Calculated properties

With GGA-PBEsol, we obtain for As1 In4 P3 (space group Pm-3m) (uniaxially strained by +2% along [110], zero transverse strain) (remark: without LO-TO splitting) a top zone-centre optical mode of 243 cm-1.
With GGA-PBEsol, we obtain for Ba2Lu2O5 (space group Ima2) (remark: doubtful) a directionally averaged hole effective mass (harmonic mean) of 0.853 m_e.
Calculations on Ag1 Ga2 Li1 S4 (space group I-42m) with GGA-PBEsol yield a Debye temperature from elastic constants of 295.9 K.
With r²SCAN, we obtain for Ag2 Ni1 Si1 (space group I4/mmm) an E_form of 0.24 eV per atom.
Calculations on H1 K1 Se1 (space group R3m) with PET-OMAD-S (machine-learned potential) yield a C11 of 21.74 GPa, a C12 of 14.13 GPa, a C13 of 9.76 GPa, a C33 of 17.50 GPa and a C44 of 6.64 GPa.
With rVV10, we obtain for Mo3S2SeTe3 (space group Cm) (at 6 GPa) a theoretical lowest direct bandgap of 0.798 eV.
Calculations on Ta2W3Ru4 (space group P-3m1) with BEEF-vdW (remark: doubtful) yield a DOS within ~0.2 eV of EF of 1.224 states/eV per atom.
Calculations on Li1 Ru1 Zn2 (space group Fm-3m) with GGA-PBEsol (remark: doubtful) yield a ⟨vF⟩ of 5.112 10⁵ m/s.
With GGA-PBEsol, we obtain for As1 Cu2 P1 Pt2 S4 (space group Cm) (P = 8 GPa) (remark: without LO-TO splitting) a top zone-centre optical mode of 464 cm-1.
With MACE-MPA-0 (machine-learned potential), we obtain for Pd4 Ta1 (space group I4/m) a modulus of rigidity (Hill average) of 68.41 GPa, an E_Hill of 183.3 GPa, a C11 of 254.4 GPa, a C12 of 131.0 GPa, a C13 of 175.8 GPa and a C33 of 252.4 GPa.
With r²SCAN, we obtain for Rh1 W3 (space group Fm-3m) a lowest ω_opt(Γ) (< 0 if imaginary) of -62.62 cm-1.
With BEEF-vdW, we obtain for Hf2ZrS5Se (space group Cm) an E_form of -1.59 eV per atom.
With GGA-PBEsol, we obtain for hcp Ti (ε_[0001] = -2%, uniaxial) a DOS within ~0.2 eV of EF of 1.128 states/eV per atom, a ⟨vF⟩ of 2.687 10⁵ m/s, a direction-averaged Drude plasma frequency of 4.059 eV, a Drude plasma frequency for light polarized in the basal plane of 4.107 eV, a ħω_p,c of 3.961 eV and a product of resistivity and electron mean free path, averaged over directions of 11.15 10⁻¹⁶ Ω m². Experiment gives unstrained Ti (P63/mmc) a plasma energy of 2.52 eV (Drude fit by eye to infrared optical constants).
With PBE0, we obtain for B1 Ga1 P2 (space group P-4m2) ((110) plane strained biaxially by +2.4%, remaining dimensions unchanged) a theoretical lowest direct bandgap of 2.186 eV.
With r²SCAN, we obtain for Ag1 Ba2 C1 Co1 (space group P4/mmm) (P = 1.5 GPa) a volumetric strain of -2.722 %.
Calculations on F6 Li2 Mo1 Na1 (space group R-3) (ε_[0001] = -1.5%, uniaxial) with GGA-PBEsol yield a lowest ω_opt(Γ) (< 0 if imaginary) of 111.6 cm-1.
With r²SCAN, we obtain for Au2 Cs1 O4 Rb1 (space group Amm2) an ω_max(Γ) of the simulation cell of 604.3 cm-1 and an enthalpy of mixing ΔH_mix from the Cmcm end members RbAuO2 and CsAuO2 of 7.084 meV/atom.
Calculations on InGaAlAs3 (space group P63mc) with PET-OMat-S (machine-learned potential) yield a volume per atom of 25.6 Å^3/atom.
With optB88-vdW, we obtain for Ca1 Mg1 Se2 (space group P4/mmm) ((100) plane strained biaxially by -1.5%, remaining dimensions unchanged) a strain energy of 4.642 meV/atom and a mean biaxial stress (tension positive) of -2.110 GPa.
With SCAN, we obtain for Ag2 Pb1 S2 Se2 Si1 (space group Fmm2) (remark: doubtful: it includes the strain energy of another functional's geometry) an E_form of -0.43 eV per atom.
With DD-RSH-CAM, we obtain for CuPbAsO4 (space group P-1) a theoretical E_gap of 4.51 eV.
With r2SCAN+D3(BJ), we obtain for At4 La4 S1 Se3 (space group Cm) a CBM effective mass of 1.53 m_e.
With r²SCAN, we obtain for Ba1 Ca2 O6 Se1 (space group R-3) ((0001) biaxial strain, ε = -2%) a lowest ω_opt(Γ) (< 0 if imaginary) of 92.31 cm-1, a mean clamped-ion dielectric constant of 3.567, a n∞ (orientational average) of 1.889 and a birefringence Δn (ne − no) of -0.012.
With rev-vdW-DF2, we obtain for B4 C1 Cl6 O1 (space group R3m) (P = 1.5 GPa) a theoretical E_gap of 3.91 eV.